Simulation summary

[HSE03] Al2GaCo in Cmcm: average volume per atom = 13.9 Å³ per atom
[LDA] Pb2Ag2Sr in P4/nmm: E_form = -0.26 eV atom⁻¹
[PBEsol+D3] C8H12P4 in P-1 (remark: doubtful): reciprocal of the direction-averaged inverse hole effective mass = 1.424 m₀
[r2SCAN] trigonal barium disilicide in P-3m1, biaxial ε∥ = +1.5%, (11-20) plane: average volume per atom = 26.1 Å³ per atom [measured: unstrained BaSi2 (P-3m1): volume 25.20 Å³/atom (diffraction)]
[PBEsol+DMFT] Ni3Fe2Mn2 in R3m, pressure: 5 GPa: maximum long-time d-shell magnetic moment in the paramagnetic phase = 1.403 μB, largest instantaneous d-shell moment m_inst = 2.419 μB, mass enhancement m*/m = 2.179
[LDA] CuZnPd2Pt4Mg8 in P2/m: near-Fermi-level density of states (DOS, window half-width ≈ 0.4 eV) = 0.340 states/eV per atom
[HSE12s] α-Zn2V2O7 in C2/c: theoretical band-gap energy = 4.37 eV
[PET-MAD-S 1.6 (machine-learned potential)] RbK4CuAs2 in R-3m: lowest optical-branch frequency at the BZ center (negative for an imaginary mode) = 48.22 cm-1
[PBEsol] Al2InScN4 in C2/m: average volume per atom = 10.1 Å³ per atom
[MACE-MPA-0 (machine-learned potential)] ZrSrSb in I4/mmm, biaxial ε∥ = +2.4%, (001) plane: strain energy per atom = 9.404 meV/atom, mean in-plane stress (negative in compression) = 2.068 GPa
[r2SCAN] RuAlTi in Pmma: K0 = 152 GPa
[mTASK] Sb3Ga3P2As4 in P3m1: near-Fermi-level density of states (DOS, window half-width ≈ 0.4 eV) = 0.225 states/eV per atom
[HSE06+BSE] LaBa2SbO6 in Fm-3m (remark: doubtful): Eb (lowest direct exciton) = 0.821 eV, index of refraction at 589 nm (excitons included) = 2.072
[rVV10] C4H8N2O2Se in P-1, biaxially strained by +1% in the (010) plane, cell otherwise fixed: theoretical smallest direct gap = 2.281 eV
[HSE06] MnHfSb2 in P-3m1: shear sound speed (polycrystalline) = 2.179 km/s, ΘD (elastic) = 249.3 K
[r2SCAN+rVV10] TaNiF6 in C2/m: maximum local spin moment = 1.058 μB